Calculated properties

* WRu2 in P-1: r²SCAN+SOC density of states N(E) averaged over approximately EF ± 0.2 eV 0.723 states/eV per atom
* WC-type molybdenum monophosphide, -1.5% biaxial strain in the (11-20) plane: r²SCAN lattice parameter along the a axis 3.210 Å, unit-cell edge length c 3.131 Å, density ρ 7.441 g/cc, mean nearest-neighbor separation 2.428 Å, shortest bond length from P to its first coordination sphere 2.428 Å, longest P–X distance (X = first-shell neighbor) 2.440 Å; vs experiment: unstrained MoP (P-6m2): density 7.34 g/cm³; unstrained MoP (hP2, P-6m2): a = 3.23 Å
* PbSnSi in Imm2, No. 44: AM05 density of states N(E) averaged over approximately EF ± 0.2 eV 0.199 states/eV per atom
* NiBaAs2 in Cmcm, No. 63: HSE volume 21.4 Å3/atom
* SnCa2GeS4 in P2/m, No. 10: GW (G0W0@HSE06) calculated smallest valence-to-conduction band gap at the same k-point 2.036 eV
* Al3Ga2InSe3S3 in P31m, No. 157: TASK hole effective mass (harmonic mean over directions) 0.725 mₑ
* Ga3Al2AsBi4 in Imm2, No. 44, on the lattice of Ga3Al2AsSb4: HSE calculated energy gap 0.00 eV
* Sn3V in I4/mmm, No. 139: SevenNet-0 (machine-learned potential) (remark: doubtful: the cell is unstable against strain in DFT) elastic stiffness coefficient c11 46.07 GPa, elastic stiffness coefficient c12 68.99 GPa, elastic stiffness coefficient c13 47.79 GPa, elastic stiffness coefficient c33 61.37 GPa, elastic stiffness coefficient c44 6.21 GPa
* anatase titanium(IV) oxide, -0.8% uniaxial strain along [001]: r²SCAN strain energy per atom 0.277 meV per atom, uniaxial normal stress (compression negative) -0.977 GPa
* ZrHf3C2N2 in Cmmm, No. 65: r²SCAN density of states N(E) averaged over approximately EF ± 0.2 eV 0.221 states/eV per atom
* ZrHfN2O in I4mm, No. 107, at 9 GPa: LDA calculated smallest valence-to-conduction band gap at the same k-point 2.064 eV
* α-elemental nitrogen in Pa-3, No. 205, at 1 GPa: LDA (remark: without LO-TO splitting) highest-frequency Γ mode without LO–TO splitting 2404 cm^-1; vs experiment: N2 (Pa-3) at ambient pressure: highest zone-centre phonon 2328 cm⁻¹ (Raman)
* Heusler GaCo2Fe, +1.5% uniaxial strain along [111]: LDA density of states N(E) averaged over approximately EF ± 0.2 eV 0.360 states/eV per atom, ⟨vF⟩ 5.008 10⁵ m/s, electron spin polarization in an energy window around EF 28.32 %, maximum local spin moment 2.666 Bohr magnetons
* BaNd3N in Pm-3m, No. 221: PET-OMat-S (machine-learned potential) E_f -0.27 eV per atom
* Al2MgF8 in C2/m, No. 12: PET-MAD-S 1.6+D3(BJ) (machine-learned potential) highest zone-center phonon frequency of the computed cell 847.8 cm^-1
* CuAu2Pd5 in I4/mmm, No. 139: SevenNet-0 (machine-learned potential) lowest zone-center optical phonon frequency (negative if imaginary) 43.97 cm^-1
* HgCd2BeSe4 in Pmm2, No. 25: PET-OMAD-S+D3(BJ) (machine-learned potential) E_f -0.43 eV per atom
* Mg2BaAs2O8 in R-3, No. 148: SevenNet-l3i5 (machine-learned potential) volume 13.7 Å3/atom
* Mo2N in P-31m: HSE (remark: without LO-TO splitting) highest-frequency Γ mode without LO–TO splitting 638 cm^-1
* V2PdAsS4 in P-3m1: HSE density of states N(E) averaged over approximately EF ± 0.2 eV 0.327 states/eV per atom
* Cu2CrS4 in P-42m: r²SCAN+rVV10 lattice parameter along the a axis 5.207 Å, unit-cell edge length c 5.123 Å, density ρ 3.673 g/cc, mean nearest-neighbor separation 2.160 Å, average distance from Cu to its 4 nearest neighbors 2.248 Å
* Eu3Bi2 in P-3m1: HSE volume 39.4 Å3/atom
* Ti6O in P-31m, No. 162, +1.2% uniaxial strain along [0001]: r²SCAN density of states N(E) averaged over approximately EF ± 0.2 eV 0.710 states/eV per atom, strain energy per atom 1.818 meV per atom, uniaxial normal stress (compression negative) 2.947 GPa
* Al3InAs4 in P3m1, No. 156: rev-vdW-DF2 volume 24.6 Å3/atom